{"compound": "LaPd", "space_group": "P63/mmc", "method": "MACE-MPA-0 (machine-learned potential)", "mean atomic volume [Å3/atom]": 27.8}
{"compound": "paramelaconite (Cu4O3)", "system": "-1.6% biaxial strain in the (110) plane", "experimental value": "unstrained Cu4O3 (I41/amd): volume 12.09 Å³/atom (diffraction)", "method": "CHGNet 0.3.0 (machine-learned potential)", "mean atomic volume [Å3/atom]": 12.3}
{"compound": "YCu2GeP", "space_group": "I4mm", "method": "HISS", "mean atomic volume [Å3/atom]": 16.0}
{"compound": "Mg3Bi2S2Cl8", "space_group": "C2/m", "method": "SevenNet-l3i5+D3(BJ) (machine-learned potential)", "mean atomic volume [Å3/atom]": 24.6}
{"compound": "Yb3Ag2HgGe3", "space_group": "Amm2", "method": "r2SCAN", "mean atomic volume [Å3/atom]": 21.1}
{"compound": "Ti3TaAl2N2", "space_group": "P-3m1", "system": "P-3m1 order with 17% unlike pairs", "method": "PET-OMat-S (machine-learned potential)", "mean atomic volume [Å3/atom]": 13.5}
{"compound": "Nb6Mn7", "space_group": "R-3m", "method": "HSE06", "mean atomic volume [Å3/atom]": 13.7}
{"compound": "CBr3F", "space_group": "Pnma", "method": "PET-OMAD-S+D3(BJ) (machine-learned potential)", "mean atomic volume [Å3/atom]": 24.1}
{"compound": "SrCaN4", "space_group": "C2", "system": "at 2 GPa", "method": "r2SCAN", "mean atomic volume [Å3/atom]": 13.7}
{"compound": "C3H9ClGe", "space_group": "P21/m", "system": "at 4 GPa", "method": "PET-MAD-S 1.6+D3(BJ) (machine-learned potential)", "mean atomic volume [Å3/atom]": 8.5}
{"compound": "La4Au3Cu", "space_group": "Pmm2", "method": "PBEsol", "mean atomic volume [Å3/atom]": 26.0}
{"compound": "Hf3InP", "space_group": "Cmcm", "system": "+2.4% uniaxial strain along [010]", "method": "PBEsol", "mean atomic volume [Å3/atom]": 20.4}